{"compound": "K10Nb10V6O45", "space_group": "P-3m1", "method": "r2SCAN+rVV10", "volume per atom [A^3/atom]": 14.5}
{"compound": "orthorhombic Cs2P2Si", "space_group": "Ibam, no. 72", "method": "DFT (r2SCAN)", "volume per atom [A^3/atom]": 33.4, "lab value": "volume = 32.66 Å³/atom (diffraction)"}
{"compound": "trigonal RbRh2VTe6 (rubidium rhodium vanadium telluride)", "space_group": "P-31m, no. 162", "method": "r2SCAN+rVV10", "volume per atom [A^3/atom]": 32.9}
{"compound": "trigonal Ni8Te3 (nickel telluride)", "space_group": "P-3m1, no. 164", "method": "r2SCAN+rVV10", "volume per atom [A^3/atom]": 15.0}
{"compound": "Tl2TeBr6", "space_group": "Fm-3m", "method": "DFT-PBE", "volume per atom [A^3/atom]": 35.9, "lab value": "Tl2TeBr6 (P4/mnc): volume = 33.10 Å³/atom (diffraction)"}
{"compound": "hexagonal Nb2CrB6 (niobium chromium boride)", "space_group": "P6/mmm, no. 191", "system": "no spin", "method": "DFT (r2SCAN)", "volume per atom [A^3/atom]": 8.6}
{"compound": "monoclinic Cs4Ni3O7 (cesium nickel oxide)", "space_group": "C2, no. 5", "method": "r2SCAN+U", "volume per atom [A^3/atom]": 20.1}
{"compound": "orthorhombic LuPtSi (lutetium platinum silicide)", "space_group": "Pnma, no. 62", "method": "DFT-PBE", "volume per atom [A^3/atom]": 18.0}
{"compound": "monoclinic CsCdI3 (cesium cadmium iodide)", "space_group": "C2/m, no. 12", "method": "hybrid DFT (HSE06)", "volume per atom [A^3/atom]": 59.1}
{"compound": "triclinic Mg3Fe3Ti2O12 (magnesium iron titanium oxide)", "space_group": "P1, no. 1", "method": "DFT (r2SCAN)", "volume per atom [A^3/atom]": 10.1}
{"compound": "hexagonal AsB4Hf3", "space_group": "P-6m2, no. 187", "method": "DFT (r2SCAN)", "volume per atom [A^3/atom]": 12.0}
{"compound": "monoclinic Rb2CoI4 (rubidium cobalt iodide)", "space_group": "P21/m, no. 11", "method": "DFT-PBE", "volume per atom [A^3/atom]": 46.4, "lab value": "volume = 43.51 Å³/atom (diffraction)"}
{"compound": "hexagonal H3NNaO3P", "space_group": "P63, no. 173", "method": "DFT (r2SCAN)", "volume per atom [A^3/atom]": 9.5}
{"compound": "orthorhombic ZnBe2N2 (zinc beryllium nitride)", "space_group": "Immm, no. 71", "method": "BEEF-vdW", "volume per atom [A^3/atom]": 9.2}
{"compound": "cubic KNbF6 (potassium niobium fluoride)", "space_group": "Fm-3m, no. 225", "method": "DFT (r2SCAN)", "volume per atom [A^3/atom]": 23.6, "lab value": "KNbF6 (P-4c2): volume = 16.85 Å³/atom (diffraction)"}
{"compound": "cubic intermetallic Ho2OsGa6", "space_group": "Fm-3m, no. 225", "method": "DFT (r2SCAN)", "volume per atom [A^3/atom]": 18.2}
{"compound": "orthorhombic FOSb", "space_group": "Pca21, no. 29", "method": "DFT (r2SCAN)", "volume per atom [A^3/atom]": 16.5, "lab value": "FOSb (Pnma): volume = 16.62 Å³/atom (diffraction)"}
{"compound": "Li4PbO4", "space_group": "Cmcm", "method": "DFT (r2SCAN)", "volume per atom [A^3/atom]": 10.8, "lab value": "volume = 10.99 Å³/atom (diffraction)"}
{"compound": "monoclinic Cl4Cu2OTc", "space_group": "C2/m, no. 12", "method": "r2SCAN+rVV10", "volume per atom [A^3/atom]": 19.6}
{"compound": "orthorhombic Eu2I2O", "space_group": "Ibam, no. 72", "method": "DFT (r2SCAN)", "volume per atom [A^3/atom]": 30.8}
{"compound": "tetragonal LiTlF4 (lithium thallium fluoride)", "space_group": "I41/a, no. 88", "method": "r2SCAN+U", "volume per atom [A^3/atom]": 11.8}
{"compound": "tetragonal intermetallic RhPtAg2Cd4", "space_group": "P4/mmm, no. 123", "method": "r2SCAN+rVV10", "volume per atom [A^3/atom]": 17.4}
{"compound": "tetragonal SrAuSi3 (strontium gold silicide)", "space_group": "I4mm, no. 107", "method": "DFT (r2SCAN)", "volume per atom [A^3/atom]": 19.4}
{"compound": "rhombohedral SrAc2O4 (strontium actinium oxide)", "space_group": "R-3m, no. 166", "method": "DFT (r2SCAN)", "volume per atom [A^3/atom]": 18.3}